We ran r2SCAN on NbSi5C6 in P3m1 (-0.8% biaxial strain in the (0001) plane) and found that its density of states within about 0.4 eV of the Fermi energy is 0.185 states/eV per atom, its strain energy per atom is 2.329 meV/atom and its average in-plane stress (σxx + σyy)/2 (tensile > 0) is -4.439 GPa.

We ran PBEsol on Ba2Mn3As2O2 in #119 (uniaxial ε_[110] = -3%, ε⊥ = 0) and found that its density of states within about 0.2 eV of the Fermi energy is 0.439 states/eV per atom, its max. atomic spin moment ms is 3.269 μ_B, its strain energy per atom is 7.007 meV/atom and its stress along the uniaxial loading direction (positive for tension) is -4.271 GPa.

We ran MACE-MPA-0 (machine-learned potential) on Ta6GeSi in Pm-3 (-2% biaxial strain in the (001) plane) and found that its strain energy per atom is 20.16 meV/atom and its average in-plane stress (σxx + σyy)/2 (tensile > 0) is -10.48 GPa.

We ran PET-OMAD-S (machine-learned potential) on Cd4Se3S in Pm-3m (+1% biaxial strain in the (001) plane) and found that its strain energy per atom is 1.898 meV/atom and its average in-plane stress (σxx + σyy)/2 (tensile > 0) is 1.359 GPa.

When GaAl2PAs2 in #119 (under biaxial strain of +2% in the (001) plane) is calculated with PBE0@PBE, the calculated band gap is 2.37 eV.

We ran PBE on Nb2WMo in Pmm2 (+2% biaxial strain in the (001) plane) and found that its lattice parameter a is 3.292 Å, its unit cell dimension b is 4.658 Å, its c lattice constant is 8.984 Å, its volumetric mass density is 11.22 g cm⁻³, its avg. NN distance rNN is 2.760 Å and its shortest center-to-vertex distance in the Nb coordination polyhedron is 2.769 Å.

We ran PBEsol on K3TaNb2O9 in Amm2 (+4.5% biaxial strain in the (100) plane, other dimensions held) and found that its electron effective mass is 0.64 m_e.

When Al4As3Bi in #156 is calculated with AM05, the mean atomic volume is 25.1 Å³ per atom.

We ran r2SCAN+D4 on Cd3Se2Te in #156 (P3m1-type order, 17% pairs of dissimilar atoms) (remark: doubtful: it includes the strain energy of another functional's geometry) and found that its relative energy taking the P3m1 atomic ordering with 33% unlike-species pairs as zero is -1.102 meV/atom.

When W3NbS4Te4 in P3m1 is calculated with PBE (remark: doubtful: it includes the strain energy of another functional's geometry), the formation energy is -0.43 eV/atom.

We ran PBE on TaNbN2 (tantalum niobium nitride) in #25 (under biaxial strain of +1% in the (010) plane) and found that its mean atomic volume is 11.1 Å³ per atom.

We ran PBE on Cu3Au-type La3In (under biaxial strain of -2% in the (110) plane) and found that its mean atomic volume is 31.9 Å³ per atom. Measurements on unstrained La3In (Pm-3m) find a volume of 32.88 Å³/atom (diffraction).

We ran PBEsol on Ga3PAs2 in #156 (P3m1-type order, 17% pairs of dissimilar atoms) and found that its relative energy taking the P3m1 atomic ordering with 33% unlike-species pairs as zero is 0.001 meV/atom.

We ran CHGNet 0.3.0 (machine-learned potential) on ScPb2TaO6 (scandium lead tantalum oxide) in #25 (under biaxial strain of +1% in the (001) plane) and found that its strain energy per atom is 1.936 meV/atom and its average in-plane stress (σxx + σyy)/2 (tensile > 0) is 2.131 GPa.

We ran PBEsol on open-framework silicon (Si24) in #63 and found that its calculated direct band gap is 0.514 eV. Experiment gives it a smallest direct gap of 1.39 eV (powder, optical absorption edge).

We ran MACE-MPA-0 (machine-learned potential) on Al3NSb2 in P3m1 (-3.6% biaxial strain in the (0001) plane) (remark: doubtful: it relaxed to a cell whose proportions differ from the given one's by over 8%) and found that its strain energy per atom is -0.261 meV/atom and its average in-plane stress (σxx + σyy)/2 (tensile > 0) is 0.635 GPa.